trigonal carborundum (SiC) [P3m1, No. 156] was studied in DFT (r2SCAN), where its calculated electronic band gap equals 2.12 eV. In the lab, SiC (α (hexagonal), P63mc) shows a band gap of 3.0 eV.
Within DFT (PBE), B3 aluminium phosphide is found to have a calculated electronic band gap of 1.63 eV. As measured, AlP (F-43m) has a band gap of 2.45 eV (300 K, indirect absorption edge).
Within optB86b-vdW, Ni2In3 [P-3m1] is found to have a calculated electronic band gap of 0.00 eV.
Tl2MgZnH6 [Fm-3m] was studied in mBJ, where its calculated electronic band gap equals 1.92 eV.
tetragonal HfWO5 [I4mm, No. 107] (P = 6 GPa) was studied in HSE06@PBE, where its calculated electronic band gap equals 3.38 eV.
K2LiSbI6 [Fm-3m] was studied in hybrid DFT (HSE06), where its calculated electronic band gap equals 2.25 eV.
Within DFT (PBEsol), monoclinic Sr5W5Si6 [Cm, No. 8] is found to have a calculated electronic band gap of 0.00 eV.
orthorhombic Ga2AlAs3 [Imm2, No. 44] (uniaxial strain ε = +0.8% along [010]) was studied in PBE+D3, where its calculated electronic band gap equals 0.72 eV.
A free-standing 2D crystal of CdGeI4 was studied in DFT (PBE), where its calculated electronic band gap equals 2.11 eV.
EuNbO3 [Pm-3m] was studied in DFT (r2SCAN), where its calculated electronic band gap equals 0.00 eV.
Within revPBE, hcp Fe [P63/mmc] (remark: doubtful) is found to have a calculated electronic band gap of 0.00 eV. In the lab, Fe (Im-3m) shows a band gap of 0 eV (a metal, no gap).
Within HSEsol, a sheet of GeBiInS4 is found to have a calculated electronic band gap of 0.79 eV.
rhombohedral PbAl [R-3m, No. 166] was studied in DFT (r2SCAN), where its calculated electronic band gap equals 0.00 eV.
low cristobalite (silicon dioxide) (ε = +2.4% along [100], all other strain components zero) was studied in DFT (PBEsol), where its calculated electronic band gap equals 5.51 eV. Experiment gives unstrained SiO2 (phase not stated) a band gap of 9.0 eV (indirect).
h-boron nitride (-1.2% (0001) biaxial strain) was studied in r²SCANh, where its calculated electronic band gap equals 4.98 eV. When unstrained BN (hexagonal, P63/mmc) is measured, the band gap is 6.4 eV (approximate).
rhombohedral ordered ZnSn0.5Si0.5O3 [R3, No. 146] (+2% (11-20) biaxial strain) was studied in HSE06@PBE, where its calculated electronic band gap equals 3.70 eV.
trigonal InGaAlSb3 [P3m1, No. 156] (-3.6% (0001) biaxial strain) was studied in r²SCAN+rVV10, where its calculated electronic band gap equals 0.41 eV.
Within hybrid DFT (HSE06), a sheet of ZrS2 (+1% uniaxial strain along a shortest lattice vector) is found to have a calculated electronic band gap of 2.09 eV.
tetragonal ordered Sc0.25Ga0.25Al0.5N [P-42m, No. 111] was studied in GW (G₀W₀@PBE), where its calculated electronic band gap equals 4.19 eV.
orthorhombic ZnGePAs [I212121, No. 24] (ε = +2% along [010], all other strain components zero) was studied in HSE06@PBE, where its calculated electronic band gap equals 1.12 eV.
Within DFT (PBE), a free-standing 2D crystal of mercury(II) iodide (HgI2) is found to have a calculated electronic band gap of 1.84 eV.
VSn3S7Se [P3m1] (+2% biaxial strain in the (0001) plane, other dimensions held) was studied in rev-vdW-DF2, where its calculated electronic band gap equals 0.00 eV.
ScAg2 [I4/mmm] was studied in PW91, where its calculated electronic band gap equals 0.00 eV.
rhombohedral ordered Sn0.2Si0.8C [R3m, No. 160] (+0.75% shear, axes [1-100] and [0001]) was studied in revPBE+D3(BJ), where its calculated electronic band gap equals 1.05 eV.
orthorhombic Sn3ZnO4 [Amm2, No. 38] was studied in PBE+D3(BJ), where its calculated electronic band gap equals 0.75 eV.
orthorhombic ordered AlP0.5As0.5 [Ima2, No. 46] was studied in HSE06@PBE, where its calculated electronic band gap equals 1.93 eV.
Within GW (G₀W₀@PBEsol), MoSTe [R3m] (at 1 GPa) is found to have a calculated electronic band gap of 0.55 eV.
monoclinic ordered Ga0.875Al0.125N [Cm, No. 8] (uniaxial strain ε = -1.5% along [010]) was studied in HSE06@PBE, where its calculated electronic band gap equals 3.20 eV.
indium(III) antimonide (InSb) (uniaxial strain ε = -0.5% along [111]) was studied in PBE+D3, where its calculated electronic band gap equals 0.00 eV. As measured, unstrained InSb (zincblende, F-43m) has a band gap of 0.17 eV (300 K).
Within DFT (PBEsol), monoclinic ordered CsGeBr1.5I1.5 [Cm, No. 8] (-2.4% (001) biaxial strain) is found to have a calculated electronic band gap of 0.23 eV.
Within WC, orthorhombic ordered GaP0.75Sb0.25 [Amm2, No. 38] (remark: doubtful: so small a gap may close between the k-points) is found to have a calculated electronic band gap of 0.06 eV.
hexagonal CaIn2 [P63/mmc, No. 194] ((0001)-plane biaxial strain: +2.4%, cell clamped out of plane) was studied in revTPSS, where its calculated electronic band gap equals 0.00 eV.